Calculated properties

SevenNet-l3i5 (machine-learned potential) predicts that In2Al2N3As [Pmm2] (on the lattice of Ga2Al2N3As) (remark: doubtful: it relaxed to a cell whose proportions differ from the given one's by over 8%) has a wavenumber of the lowest-lying optical phonon at the Brillouin zone centre (negative if imaginary) of 48.11 cm⁻¹. GGA-PBEsol predicts that rhombohedral Li4BaSb2 [R-3m] has a wavenumber of the lowest-lying optical phonon at the Brillouin zone centre (negative if imaginary) of 61.54 cm⁻¹. Measurements on unstrained CuAlO2 (R-3m) find an electronic permittivity of 3.6 (single crystal, along c, refractive index from interference fringes). GGA-PBEsol gives 2H delafossite CuAlO2 (-2.4% (11-20) biaxial strain) a wavenumber of the lowest-lying optical phonon at the Brillouin zone centre (negative if imaginary) of 57.87 cm⁻¹, a mean clamped-ion dielectric constant of 5.755 and a static refractive index n(0) averaged over directions of 2.399. r²SCAN predicts that cubic Cs3OI [Pm-3m] has a wavenumber of the lowest-lying optical phonon at the Brillouin zone centre (negative if imaginary) of -59.78 cm⁻¹. MACE-MPA-0 (machine-learned potential) gives cubic LiYNiSi [F-43m] a wavenumber of the lowest-lying optical phonon at the Brillouin zone centre (negative if imaginary) of 166.3 cm⁻¹. GGA-PBEsol predicts that orthorhombic RuB2 (+1% biaxial strain parallel to (100), zero out-of-plane strain) has a wavenumber of the lowest-lying optical phonon at the Brillouin zone centre (negative if imaginary) of 135.5 cm⁻¹. rVV10 gives trigonal Hf2SnSe6 [P-3m1] a wavenumber of the lowest-lying optical phonon at the Brillouin zone centre (negative if imaginary) of 17.51 cm⁻¹. GGA-PBEsol predicts that hexagonal KAs4O6Br [P6/mmm] has a wavenumber of the lowest-lying optical phonon at the Brillouin zone centre (negative if imaginary) of 26.49 cm⁻¹. EAM (force field) predicts that trigonal MoPt2Au2 [P-3m1] has a wavenumber of the lowest-lying optical phonon at the Brillouin zone centre (negative if imaginary) of 28.85 cm⁻¹. r²SCAN gives InGaS2 [Pmn21] a wavenumber of the lowest-lying optical phonon at the Brillouin zone centre (negative if imaginary) of 52.98 cm⁻¹, an isotropic average of the lattice thermal conductivity tensor at room temperature of 6.707 W m-1 K-1 and an average κ_L at room temperature (isotopically pure) of 6.748 W m-1 K-1. MACE-MPA-0 (machine-learned potential) predicts that orthorhombic TaRuZnNi [Pmmm] has a wavenumber of the lowest-lying optical phonon at the Brillouin zone centre (negative if imaginary) of 88.58 cm⁻¹. MACE-MPA-0 (machine-learned potential) predicts that trigonal RuCu2Ag [P3m1] has a wavenumber of the lowest-lying optical phonon at the Brillouin zone centre (negative if imaginary) of 60.07 cm⁻¹.